Computed values

With DFT (PBEsol), we obtain for Br1 Cd1 Cl2 K1 (#123) (remark: doubtful) a directionally averaged hole effective mass (harmonic mean) of 0.504 m_e. With TASK, we obtain for In2Al3N5 (R-3m) (at 2.5 GPa) a calculated Eg of 3.6 eV. Calculations on Ba2SnSbO6 (Fm-3m) with TPSS (remark: doubtful: it includes the strain energy of another functional's geometry) yield a formation enthalpy of -2.2 eV/atom. Calculations on S4 Ta1 W2 (#12) with hybrid DFT (HSE06) yield a wavenumber of the lowest-lying optical phonon at the Brillouin zone centre (negative if imaginary) of 123.6 cm-1. Calculations on As1 N3 Nb2 Ta2 (#25) with DFT (r2SCAN) yield a formation enthalpy of -0.9 eV/atom. When unstrained ZnTiO3 (R-3) is measured, the band gap is 3.1 eV. With DFT (PBEsol), we obtain for LiNbO3-type zinc metatitanate (#161) ([1-100] axis strained uniaxially by -1.6%) a calculated smallest direct gap of 2.845 eV. With HSE06+D3(BJ), we obtain for Au1 Ga1 Te2 (#1) (+1% biaxial strain parallel to (001), zero out-of-plane strain) a calculated Eg of 1.0 eV. Experiment gives Ir (Fm-3m) a product of resistivity and mean free path of 3.8 10⁻¹⁶ Ω m² (film, 295 K, by Fuchs' model, Fuchs-Sondheimer fit of resistivity against thickness). Calculations on fcc Ir (Fm-3m) (+0.8% biaxial strain in the (111) plane) with DFT-LDA yield a density of electronic states g(E) within roughly 0.2 eV on either side of the Fermi level of 0.956 states/eV per atom, an average Fermi velocity of 7.636 10⁵ m/s, an unscreened plasma energy averaged over polarisation directions of 10.53 eV, a ħω_p,ab of 10.53 eV, a Drude plasma energy ħω_p along the c axis of 10.54 eV and an orientation-averaged ρλ product of 3.726 10⁻¹⁶ Ω m². With DFT (PBEsol), we obtain for TiTaW2 (F-43m) (remark: without LO-TO splitting) a highest-frequency Γ mode without LO–TO splitting of 266 cm-1. Calculations on Hg2 S2 Te3 Zn3 (#160) (+4.5% [1-100]/[11-20] shear strain) with DFT (r2SCAN) yield a wavenumber of the lowest-lying optical phonon at the Brillouin zone centre (negative if imaginary) of 17.11 cm-1. Experiment gives unstrained BaSi2 (Pnma) a band gap of 1.3 eV. With OFR2, we obtain for trigonal barium disilicide ([0001] axis strained uniaxially by +1.2%) a calculated Eg of 0.0 eV. With HISS, we obtain for HfTiNi6 (Cmmm) a calculated Eg of 0.0 eV. With DFT (r2SCAN), we obtain for F1 Te1 Y1 (#186) (in the unit cell of YSeF) a wavenumber of the lowest-lying optical phonon at the Brillouin zone centre (negative if imaginary) of -26.55 cm-1, an ε∞ (isotropic average) of 6.165 and a n_avg (long-wavelength limit, mean over directions) of 2.483. With BEEF-vdW, we obtain for D022 TaNi3 (#139) (under biaxial strain of -2.4% in the (001) plane) (remark: without LO-TO splitting) a highest-frequency Γ mode without LO–TO splitting of 265 cm-1. Calculations on Al1 As3 Ga3 N1 (#156) with DFT (PBEsol) yield a density of electronic states g(E) within roughly 0.2 eV on either side of the Fermi level of 0.079 states/eV per atom. Calculations on Li3AgCl4 (I-42m) with DFT (r2SCAN) yield a V/N of 22 Å³/atom.